SevenNet-l3i5+D3(BJ) (machine-learned potential) run on Ag5FCl4 in I4/mmm finished: volume per atom = 21 Å³ per atom
PBEsol run on Mo2CoPtAl8 in R3, -4.5% biaxial strain in the (10-10) plane finished: volume per atom = 14 Å³ per atom
r2SCAN run on In2Lu6O in Fm-3m finished: volume per atom = 23 Å³ per atom
vdW-DF-C09 run on zinc-blende InN, at 15 gigapascals finished: volume per atom = 14 Å³ per atom; vs measured: InN (P63mc) at ambient pressure: volume = 15.39 Å³/atom (diffraction)
PBEsol run on AlAu6La2 in P-3m1, +0.8% [0001] uniaxial strain finished: volume per atom = 21 Å³ per atom
MS-B86bl run on IrBa2O4 in I4/mmm finished: volume per atom = 16 Å³ per atom
BLYP run on Ir3GaC in Pm-3m finished: volume per atom = 15 Å³ per atom
MACE-MPA-0 (machine-learned potential) run on Zr3Rh3Al2Ga in Amm2 finished: volume per atom = 17 Å³ per atom
LDA run on InBaP in P6_3/mmc finished: volume per atom = 28 Å³ per atom
PET-OMAD-S+D3(BJ) (machine-learned potential) run on C4H4N8O2 in P21/c, at 4.5 GPa finished: volume per atom = 8 Å³ per atom; vs measured: C4H4N8O2 (P21/c) at ambient pressure: volume = 10.03 Å³/atom (153 K, diffraction)
optPBE-vdW run on Sc3Ga in Pm-3m finished: volume per atom = 21 Å³ per atom
SevenNet-l3i5 (machine-learned potential) run on Pd9MoTa2 in P4/mmm finished: volume per atom = 16 Å³ per atom
PBEsol run on Ag7PrO12 in Im-3 finished: volume per atom = 12 Å³ per atom
SevenNet-0 (machine-learned potential) run on NbTaSr2N2O4 in P4cc, at 2.5 gigapascals finished: volume per atom = 13 Å³ per atom
r2SCAN run on Al4CoMn3 in P4/mmm finished: volume per atom = 13 Å³ per atom
MACE-MPA-0 (machine-learned potential) run on PbS2 in Fm-3m finished: volume per atom = 24 Å³ per atom
rVV10 run on CF4 phase II, at 6 gigapascals finished: volume per atom = 10 Å³ per atom; vs measured: CF4 (C2/c) at ambient pressure: volume = 13.32 Å³/atom (diffraction)
r2SCAN run on ThSi2-type BaGe2 finished: volume per atom = 28 Å³ per atom; vs measured: volume = 27.93 Å³/atom (diffraction)
r2SCAN run on ZnNiCoZr in F222, biaxially strained by -3% in the (110) plane finished: volume per atom = 13 Å³ per atom
r2SCAN run on AgI3 in R-3m, at 1.5 gigapascals finished: volume per atom = 37 Å³ per atom
r2SCAN-L run on Al3Ru2 in I4/mmm finished: volume per atom = 14 Å³ per atom
PBEsol run on Ag14RhCo in Cmmm finished: volume per atom = 16 Å³ per atom
HSE06+D3(BJ) run on C3H6N10O3 in P1, at 8 gigapascals finished: volume per atom = 8 Å³ per atom; vs measured: C3H6N10O3 (P1) at ambient pressure: volume = 9.53 Å³/atom (296 K, diffraction)
PBEsol run on Ge4S2SeTe in R3m, R3m site ordering, fraction of unlike pairs = 40% (remark: doubtful: it relaxed to a cell whose proportions differ from the given one's by over 8%) finished: volume per atom = 22 Å³ per atom